CH₃N₃O₂S (P1̄), +3% axial strain in the [001] direction; PET-OMAD-S+D3(BJ) (machine-learned potential); E(ε) − E(0): 0.176 meV per atom; applied uniaxial stress (σ > 0 for tension): 0.191 GPa
ZrSeTe (C2/m); r2SCAN+D3(BJ); mean density of states in a window of roughly ±0.2 eV centred on E_F: 0.079 states/eV per atom; energy difference ΔE with respect to the P1 phase: -5.50 meV per atom
In₂AgCoNi₂ (Amm2); r²SCAN (remark: doubtful); mean density of states in a window of roughly ±0.2 eV centred on E_F: 0.759 states/eV per atom; DOS spin polarization near E_F: -46.89 %
Pb4Mg2Se5Te (P-3m1); HSE06; atomic volume: 27.3 A^3/atom
AlNiCl₆ (C2/m), (100) biaxial strain, ε = +4.5%; r2SCAN+rVV10; net spin moment: 0.12 μ_B/atom
In₇Te (Fm3̄m), +0.8% axial strain in the [111] direction; HSE06 (remark: doubtful); mean density of states in a window of roughly ±0.2 eV centred on E_F: 0.393 states/eV per atom
Cu2SiSe3 (Cc), +4.5% biaxial strain in the (100) plane; r²SCAN; a-axis length: 6.553 Å; lattice parameter b: 12.26 Å; lattice parameter c: 6.980 Å; theoretical density: 4.936 g/cc; mean nearest-neighbor separation: 2.352 Å; shortest Se–X distance (X in the first shell): 2.264 Å; vs observed: Cu2SiSe3 (Cc): a = 6.669, b = 11.797, c = 6.633 Å (single crystal, single-crystal X-ray diffraction, on the paper's own axes); unstrained Cu2SiSe3 (β, monoclinic, Cc): density 5.237 g/cm³ (X-ray density)
orthorhombic Ta₃N₅; r2SCAN0; computed lowest direct bandgap: 3.363 eV
CrW₄NbN₆ (P6̄m2), (0001)-layered antiferromagnetic order; GGA-PBEsol (remark: doubtful: the cells may be in different spin or electronic states, so their differences needn't come from the stated change); ΔE vs. ferromagnetic start: 0.75 meV per Cr atom
ordered Si₀.₅Sn₀.₅ (Pm3̄m); TASK; reflectivity R(λ = 589 nm): 90.49 %; 589 nm refractive index: 1.550; extinction coefficient k at 589 nm: 7.660; 193 nm refractive index: 0.278; extinction coefficient k at 193 nm: 2.464
Re3Fe2Co3 (Pm); HSE06; computed E_gap: 0.00 eV
RhCu7 (Fm-3m), -1% biaxial strain in the (001) plane; HSE06; computed E_gap: 0.00 eV